Simulation summary

ordered Cd0.75Mg0.25S0.5Te0.5 (Pmm2, orthorhombic) by PBE0 => calculated smallest direct gap 2.435 eV
Pd4Ag5 (C2/m, monoclinic), (001) biaxial strain, ε_∥ = +1.5%, ε_⊥ = 0 by MS0 => density of states within about 0.2 eV of the Fermi level 0.391 states/eV per atom
Sc2Pb3Ge (Pm, monoclinic) by PET-OMat-S (machine-learned potential) => lowest optical phonon at the zone centre (negative if imaginary) 36.39 cm⁻¹
ordered CdS0.25Se0.5Te0.25 (I-4m2, tetragonal) by r²SCAN => volume 23.8 Å³ per atom
CaSn3 (Pm-3m, cubic) by r²SCAN => formation energy -0.34 eV per atom [measured: formation enthalpy = -180 kJ/mol (give or take 0.044, at 298 K)]
ordered ZnSiP1.5Sb0.5 (C2, monoclinic) by PET-OMat-S (machine-learned potential) => shear modulus (Hill average) 45.46 GPa, Young's modulus (Hill average) 112.6 GPa, Poisson's ratio (Hill average) 0.239, longitudinal speed of sound in a polycrystal 5.816 km/s, transverse speed of sound in a polycrystal 3.408 km/s, elastic Debye temperature 405.8 K
C7H8O (P21, monoclinic) by rVV10 => calculated band gap 3.78 eV
Y2Mn3FeSi4 (P-4m2, tetragonal), applied [001]–[110] shear of +1.5% by GGA-PBEsol => mean distance to the nearest neighbour 2.446 Å, shortest distance from Si to its first shell of neighbours 2.300 Å, longest distance from Si to its first shell of neighbours 2.471 Å